Calculated properties

According to PBEsol, Ti<sub>6</sub>HfNb<sub>2</sub>In<sub>3</sub> in Cmmm, orthorhombic (-2.4% equibiaxial strain in (001)) has a V/N of 17.8 A^3/atom. According to r²SCAN+D3(BJ), AsSeCl in P3m1, trigonal has a V/N of 23.9 A^3/atom. At the r2SCAN level, CdZn4S4Te in R3m shows a V/N of 22.4 A^3/atom. At the PET-OMAD-S (machine-learned potential) level, CaAg2Ga in R-3m shows a V/N of 20.7 A^3/atom. According to HSE06, InGa<sub>3</sub>P<sub>3</sub>Sb in R3m, rhombohedral (+1% equibiaxial strain in (0001)) has a V/N of 24.1 A^3/atom. At the PET-OMat-S (machine-learned potential) level, ZrVCu in Imma shows a V/N of 16.0 A^3/atom. At the r2SCAN level, WSe<sub>3</sub> in Im-3, cubic shows a V/N of 22.4 A^3/atom. At the LDA level, Sc3SiC in Pm-3m shows a V/N of 16.4 A^3/atom. At the PBEsol level, ScLu3Zr2 in P-62m shows a V/N of 24.8 A^3/atom. According to HSE06, MgPtPdAl in F-43m, cubic has a V/N of 14.8 A^3/atom. According to HSE06, Li<sub>3</sub>Mg<sub>2</sub>BiO<sub>6</sub> in C2/m, monoclinic has a V/N of 9.9 A^3/atom. At the r²SCAN+SOC level, Ga-III in I4/mmm shows a V/N of 17.9 A^3/atom. In the lab, Ga (Cmcm) shows a volume of 18.63 Å³/atom (220 K, diffraction). At the r2SCAN level, Pt<sub>3</sub>Cd<sub>2</sub>Cu in P-3m1, trigonal shows a V/N of 15.9 A^3/atom. At the BLYP level, VPd<sub>2</sub>Cu in P4/mmm, tetragonal shows a V/N of 14.7 A^3/atom. According to optB86b-vdW, AlSiTe<sub>3</sub> in P-31m, trigonal has a V/N of 29.1 A^3/atom. According to r²SCAN+D3(BJ), TiSSe in R-3m has a V/N of 20.7 A^3/atom. According to r2SCAN, Al6P5As in C222 (+0.8% uniaxial strain along [010]) has a V/N of 20.9 A^3/atom. At the PBEsol level, Li<sub>2</sub>MgHgBi<sub>2</sub> in P-4m2, tetragonal shows a V/N of 26.1 A^3/atom. At the PBEsol level, CaZnSn in P6<sub>3</sub>/mmc, hexagonal shows a V/N of 23.6 A^3/atom. In experiments on CaZnSn (P63mc), the volume is 23.86 Å³/atom (diffraction). According to PBEsol, ZnAs in Pbca (at 4 GPa) has a V/N of 18.1 A^3/atom. As measured, ZnAs (Pbca) at ambient pressure has a volume of 19.49 Å³/atom (300 K, diffraction). According to TM, AlSiCN in P3m1, trigonal has a V/N of 10.3 A^3/atom. According to SevenNet-0 (machine-learned potential), FeCo<sub>2</sub>NiN in P4/mmm, tetragonal has a V/N of 10.4 A^3/atom. At the HSE06 level, fluorite-type PtGa<sub>2</sub> in Fm-3m, cubic (+2% [001] uniaxial strain) shows a V/N of 17.6 A^3/atom. In the lab, unstrained PtGa2 (Fm-3m) shows a volume of 17.21 Å³/atom (diffraction). According to BEEF-vdW, ScNb<sub>2</sub>Mg in P4/mmm, tetragonal has a V/N of 19.6 A^3/atom.